Simulation summary

Formula  Symmetry  System  Method  Remark  Maximum zone-center phonon frequency (no LO-TO splitting) [cm⁻¹]  measured
Ga2SeS  -  free-standing 2D crystal, biaxially strained in plane by +4%  PBE+D3  without LO-TO splitting  313  -
delafossite CuInO2  R-3m  +2.25% biaxial strain in the (0001) plane  PBE  without LO-TO splitting  618  unstrained CuInO2 (3-layer polytype, R-3m): highest zone-centre phonon 678 cm⁻¹ (powder, Raman)